First-principles data

Calculations on cubic ordered Sn$_{0.875}$Si$_{0.125}$ (P$\bar{4}$3m) with DFT (PBE) yield an atomic volume of 34 A^3/atom.

With MACE-MPA-0 (machine-learned potential), we obtain for hexagonal Rb$_3$As (+2% biaxial strain in the (0001) plane) a strain energy E$_s$ of 2.867 meV/atom and a ⟨σ$_∥$⟩ (tension positive) of 0.509 GPa.

With rev-vdW-DF2, we obtain for monoclinic MnPS$_3$ (C2/m) (+1.5% uniaxial strain along [010], other dimensions held) a maximum spin magnetic moment on a single atom of 4.170 Bohr magnetons, a strain energy E$_s$ of 1.241 meV/atom and a stress along the uniaxial loading direction (positive for tension) of 1.469 GPa. In experiments on unstrained MnPS3 (C2/m), the ordered moment is 4.43 μB (for Mn, by neutron diffraction).

With MS2, we obtain for monoclinic ordered WTiSe$_{0.5}$S$_{0.5}$Te$_3$ (Pm) (+1.5% biaxial strain in the (001) plane) a theoretical band-gap energy of 0.0 eV.